GeSi11 (P-4m2) was studied in DFT-PBE, where its lattice constant a equals 3.889 Å and its lattice constant c equals 16.48 Å.
In the lab, PdTi (Pmma) shows a = 4.55 Å (powder, X-ray diffraction, on the paper's own axes). Within DFT-PBE, B19 PdTi is found to have a lattice constant a of 4.590 Å, a lattice constant b of 2.803 Å, a lattice constant c of 4.897 Å, a density of 8.133 g/cm³, a mean distance to the nearest neighbour of 2.741 Å and a shortest distance between two atoms of 2.741 Å.
Ge2PdPt (Pmc21) was studied in DFT-PBEsol, where its lattice constant a equals 3.642 Å, its lattice constant b equals 6.141 Å, its lattice constant c equals 5.713 Å, its density equals 11.61 g/cm³, its mean distance to the nearest neighbour equals 2.484 Å and its shortest distance between two atoms equals 2.473 Å.
Within DFT-r2SCAN, the S_P defect in Br2PPb2Rb (P-6m2) (1 out of 4) is found to have a lattice constant a of 4.251 Å, a lattice constant c of 12.56 Å, a mean distance from the doped site to its 6 nearest neighbours of 3.046 Å and a change in volume per atom of 0.366 %.
Within DFT-PBEsol, Cu5Ir (C2/m) is found to have a lattice constant a of 13.22 Å, a lattice constant b of 2.588 Å, a lattice constant c of 4.414 Å, a density of 11.84 g/cm³, a mean distance to the nearest neighbour of 2.518 Å and a β of the conventional cell of 108.7 °.
Within DFT-PBE, Al2NiRu (P4/mmm) is found to have a lattice constant a of 3.003 Å and a lattice constant c of 5.726 Å.
B2FeNi (P21/m) was studied in DFT-PBEsol, where its lattice constant a equals 3.921 Å, its lattice constant b equals 3.017 Å, its lattice constant c equals 5.193 Å, its density equals 7.364 g/cm³, its mean distance to the nearest neighbour equals 1.944 Å and its β of the conventional cell equals 91.66 °.
Within DFT-PBEsol, Pb substituting for Cu (site 2 of 2) in ScCu3In2O6 (P-3m1) (1 in 9) is found to have a lattice constant a of 3.282 Å, a lattice constant c of 17.53 Å, a mean distance from the doped site to its 2 nearest neighbours of 2.276 Å and a change in volume per atom of 2.216 %.